Computed values

With MS1, we obtain for the point defect Sb_Ca in orthorhombic Sn2CaSrO6 [Pmn21] (1 out of 4) a calculated widest gap near the Fermi level of 1.884 eV and a calculated gap between filled and empty levels of 0.000 eV. With HSE06 hybrid DFT, we obtain for rhombohedral rubidium hydrosulfide (RbHS) [R3m] a calculated widest gap near the Fermi level of 4.264 eV and a calculated gap between filled and empty levels of 4.264 eV. With TASK, we obtain for P substituting for S (site 2 of 3) in WMoS3Se [P-3m1] (1 in 18) (remark: doubtful) a calculated widest gap near the Fermi level of 0.425 eV. With HSE06 hybrid DFT, we obtain for hexagonal-diamond Ge [P63/mmc] a calculated widest gap near the Fermi level of 0.357 eV and a calculated gap between filled and empty levels of 0.357 eV. With r²SCAN+rVV10, we obtain for monoclinic TiZrSr2O6 [C2/m] a calculated widest gap near the Fermi level of 3.067 eV and a calculated gap between filled and empty levels of 3.067 eV. With DFT (PBEsol), we obtain for the point defect Te_Ge (6-fold site) in orthorhombic CaGe2O5 (1 out of 8) a calculated widest gap near the Fermi level of 1.531 eV and a calculated gap between filled and empty levels of 1.531 eV. With BEEF-vdW, we obtain for Se substituting for N (4-fold site) in K2BC3N3 [Fdd2] (1 in 12) a calculated widest gap near the Fermi level of 1.176 eV and a calculated gap between filled and empty levels of 1.176 eV. With HSE06 hybrid DFT, we obtain for the point defect Bi_Si (site 2 of 4) in monoclinic ordered Sn0.2Si0.8 [C2/c] (1 out of 24) a calculated widest gap near the Fermi level of 0.382 eV and a calculated gap between filled and empty levels of 0.000 eV. Calculations on orthorhombic PdRb2P2 [Cmcm] with RS-DDH yield a calculated widest gap near the Fermi level of 1.994 eV and a calculated gap between filled and empty levels of 1.994 eV. With M06-SX, we obtain for the neutral point defect Rb_Au in rhombohedral Bi2AuK2Rb3 [R-3m] (cell size N_atoms = 32) a calculated widest gap near the Fermi level of 0.599 eV and a calculated gap between filled and empty levels of 0.599 eV. Calculations on the point defect In_Ge in orthorhombic germanium dioxide (GeO2) [Pnma] (1 out of 8) with DD-r²SCANH yield a calculated widest gap near the Fermi level of 2.991 eV, a net spin moment of the cell of 1 μB and a largest spin moment on one atom of 0.746 μB. In the lab, undoped GeO2 (amorphous) shows an optical gap of 5.6 eV (absorption edge, fused glass). Calculations on Hg substituting for Ga (site 2 of 4) in Ga2SeS [P-6m2] (1 in 24) with HSE12 yield a calculated widest gap near the Fermi level of 1.458 eV, a calculated gap between filled and empty levels of 0.000 eV and a largest spin moment on one atom of 0.086 μB. With HSE06 hybrid DFT, we obtain for the point defect Br_O in cubic nickel oxide (NiO) [Fm-3m] (1 out of 16) (remark: not the ground state) a calculated widest gap near the Fermi level of 1.913 eV, a net spin moment of the cell of 31 μB and a largest spin moment on one atom of 1.749 μB. In experiments on undoped NiO (rocksalt (cubic), Fm-3m), the band gap is 4.0 eV. Calculations on the neutral point defect V_F (site 2 of 5) in monoclinic PtAg3F7 [Cm] (cell size N_atoms = 33) with HSE06 hybrid DFT (remark: doubtful) yield a calculated widest gap near the Fermi level of 1.435 eV. Calculations on trigonal GaBiTeO6 [P312] with HSE06 hybrid DFT yield a calculated widest gap near the Fermi level of 3.585 eV and a calculated gap between filled and empty levels of 3.585 eV. As measured, it has a band gap of 3.49 eV (298 K, UV-vis diffuse reflectance). Calculations on IrPTe [P21/c] with DD-PBE0 yield a calculated widest gap near the Fermi level of 0.886 eV and a calculated gap between filled and empty levels of 0.886 eV. Calculations on Pd substituting for Li (3-fold site) in Li2O [Pnma] (6.25% Pd) with DD-r²SCANH (remark: doubtful) yield a calculated widest gap near the Fermi level of 5.061 eV. In the lab, undoped Li2O (Fm-3m) shows an optical gap of 6.6 eV (optical absorption). Calculations on the point defect B_C in monoclinic PbCO2Cl [C2/m] (1 out of 8) with evGW@r²SCAN yield a calculated widest gap near the Fermi level of 3.594 eV and a calculated gap between filled and empty levels of 3.594 eV. Calculations on the neutral point defect V_O (next to 3 Fe and 1 Zr) in orthorhombic ZrFe2O5 [Cmcm] (cell size N_atoms = 48) with HSE06 hybrid DFT (remark: doubtful) yield a calculated widest gap near the Fermi level of 1.113 eV. Calculations on a neutral I vacancy (next to 3 In, 1 Rb and 2 Tl) in RbTlIn2I4 [P2/m] (32-atom cell) with DFT (PBEsol) (remark: doubtful: the moment doesn't fit the electron count, so bands are partly filled on this k-mesh) yield a calculated widest gap near the Fermi level of 1.304 eV and a calculated gap between filled and empty levels of 0.000 eV. With HSE06 hybrid DFT, we obtain for the point defect N_O (site 2 of 2) in orthorhombic tin monoxide (SnO) [P212121] (1 out of 16) a calculated widest gap near the Fermi level of 0.234 eV and a calculated gap between filled and empty levels of 0.000 eV. Measurements on undoped SnO (P4/nmm) find a band gap of 0.7 eV (indirect, optical absorption). With HSE06 hybrid DFT, we obtain for the neutral point defect Hf_Ba (6-fold site) in monoclinic HfBa2S4 [P21/m] (cell size N_atoms = 28) a calculated widest gap near the Fermi level of 2.447 eV, a calculated gap between filled and empty levels of 0.557 eV, a net spin moment of the cell of 2 μB and a largest spin moment on one atom of 0.682 μB. With HSE06 hybrid DFT, we obtain for monoclinic Sr3Li4Si2N6 [C2/m] a calculated widest gap near the Fermi level of 3.215 eV and a calculated gap between filled and empty levels of 3.215 eV. With revM11, we obtain for the neutral point defect S_Se (site 2 of 4) in orthorhombic ordered PbS0.125Se0.875 [Pmmm] (cell size N_atoms = 32) a calculated widest gap near the Fermi level of 5.607 eV and a calculated gap between filled and empty levels of 5.607 eV. Calculations on the point defect Si_Ga (site 4 of 5) in monoclinic Ga5In3Se6S2 [Pm] (1 out of 10) with HSE06+D3(BJ) yield a calculated widest gap near the Fermi level of 0.948 eV and a calculated gap between filled and empty levels of 0.000 eV. With DFT (PBEsol), we obtain for the neutral point defect V_Te (site 1 of 3) in trigonal ZnCd5Se3Te3 [P3m1] (cell size N_atoms = 36) a calculated widest gap near the Fermi level of 0.280 eV and a calculated gap between filled and empty levels of 0.280 eV. Calculations on a neutral Au-on-Cs antisite in CsAgAu2Se2 [C2/m] (36-atom cell) with LC-ωPBE yield a calculated widest gap near the Fermi level of 6.649 eV and a calculated gap between filled and empty levels of 6.649 eV. Calculations on trigonal Zn2Hg3CdS6 [P3m1] with HISS yield a calculated widest gap near the Fermi level of 1.621 eV and a calculated gap between filled and empty levels of 1.621 eV. With MN12-SX, we obtain for the point defect B_Al in chalcopyrite copper aluminum diselenide (1 out of 8) a calculated widest gap near the Fermi level of 2.454 eV and a calculated gap between filled and empty levels of 2.454 eV. Measurements on undoped CuAlSe2 (I-42d) find a band gap of 2.67 eV (295 K). Calculations on tetragonal Al2AgLiSe4 [I-4] with LAK yield a calculated widest gap near the Fermi level of 2.986 eV and a calculated gap between filled and empty levels of 2.986 eV. With AM05, we obtain for cubic magnesium telluride (MgTe) [F-43m] a calculated widest gap near the Fermi level of 2.413 eV and a calculated gap between filled and empty levels of 2.413 eV. In experiments on MgTe (F-43m), the band gap is 3.6 eV. Calculations on a neutral La interstitial in LaSAt [R-3m] (24-atom cell) with TASK yield a calculated widest gap near the Fermi level of 2.764 eV and a calculated gap between filled and empty levels of 0.000 eV.